Pd2ZrGa (Fm-3m) by HSE06+D3 => energy of formation -0.91 eV per atom
claudetite I (arsenic trioxide) by DFT-r2SCAN => energy of formation -1.26 eV per atom [expt.: formation enthalpy = -1.363 eV/atom (claudetite)]
Er3Al5O12 (Ia-3d) by revPBE => energy of formation -3.10 eV per atom
kieserite-type FeSO4·H2O by BEEF-vdW => energy of formation -1.16 eV per atom [expt.: formation enthalpy = -1243 kJ/mol for FeH2SO5 (298.15 K, compiled experimental value)]